HfZr2GeO8 [Imm2] by HSE06 => computed bandgap 3.73 eV
B1 ScSb by PET-OMat-S (machine-learned potential) => bulk modulus K 64 GPa; vs lab value: bulk modulus = 58 GPa
Fe$_8$CuNi$_3$ [P$\bar{3}$m1, no. 164] by SevenNet-0 (machine-learned potential) => arithmetic mean of the Voigt and Reuss shear moduli 24.00 GPa, E$_{VRH}$ 65.80 GPa, C11 176.2 GPa, C12 64.49 GPa, C13 34.29 GPa, C33 153.6 GPa
Sn$_3$N$_4$ [I$\bar{4}$3d, no. 220] by PBEsol (remark: doubtful) => directionally averaged hole effective mass (harmonic mean) 0.878 m0
Lu$_3$InGaN$_5$ [R3m, no. 160] by SevenNet-l3i5 (machine-learned potential) (remark: without LO-TO splitting) => highest Γ-point phonon frequency 605 cm⁻¹
RbSn2As3O12 [R-3] by MS2 => average electron effective mass 0.40 m0
colquiriite-type LiCaCrF$_6$ by PBEsol => net magnetic moment μ 0.33 μB/atom
WAl$_3$ [I4/mmm, no. 139] by PBEsol => mass per unit volume 7.348 g/cm³, nearest-neighbor distance averaged over all atoms 2.697 Å, lattice parameter a 3.815 Å, cell length c 8.223 Å, mean distance between the tungsten site and the 12 closest atoms 2.769 Å
In [P6$_3$/mmc, no. 194] by PBEsol => mass per unit volume 7.432 g/cm³, nearest-neighbor distance averaged over all atoms 3.275 Å, lattice parameter a 3.275 Å, cell length c 11.04 Å, mean distance between the indium site and the 12 closest atoms 3.311 Å; vs lab value: In (distorted fcc, I4/mmm): density = 7.3 g/cm³
GdTaO$_4$ [P2/c, no. 13] by PBEsol => net magnetic moment μ 1.17 μB/atom; vs lab value: GdTaO4 (C2/c): saturation moment per atom = 1.147 μB (powder, saturating magnetisation at 2 K and 9 T)
HfCu [R$\bar{3}$m, no. 166] by PBE => computed bandgap 0.00 eV
Sb$_2$S$_3$ [C2/m, no. 12] by PBE+D3(BJ) => mass per unit volume 4.736 g/cm³, nearest-neighbor distance averaged over all atoms 2.514 Å, lattice parameter a 14.01 Å, cell length b 3.797 Å, cell length c 9.003 Å, conventional unit cell angle β 95.66 deg; vs lab value: Sb2S3 (Pnma): density = 4.6 g/cm³ (293 K)